Calculated properties

Calculations on AgGa2AsSe2 (I-4m2) with DFT-HSE06 yield a computed VBM–CBM gap of 0.84 eV. With DFT-HSE06, we obtain for Ti2V2O7 (P-1) a computed VBM–CBM gap of 2.39 eV. Calculations on SrGeOSe2 (P212121) with DFT-HSE06 yield a computed VBM–CBM gap of 3.40 eV. As measured, SrGeOSe2 (P212121) has a band gap of 3.16 eV (UV-vis diffuse reflectance). Calculations on Zr3O3N2 (Cmcm) with HSE06+D3 yield a computed VBM–CBM gap of 4.53 eV. Calculations on Co9TbSi2 (I41/amd) with DFT-r2SCAN (remark: 4f levels left out) yield a computed VBM–CBM gap of 0.00 eV. Calculations on AlSmO3 perovskite with DFT-HSE06 (remark: 4f levels left out) yield a computed VBM–CBM gap of 6.08 eV. With DD-RSH-CAM with spin-orbit coupling, we obtain for In3AlSb4 (P-43m) a computed VBM–CBM gap of 0.69 eV. Calculations on TiGeO4 (Cmmm) with an optimally tuned hybrid with spin-orbit coupling yield a computed VBM–CBM gap of 3.40 eV.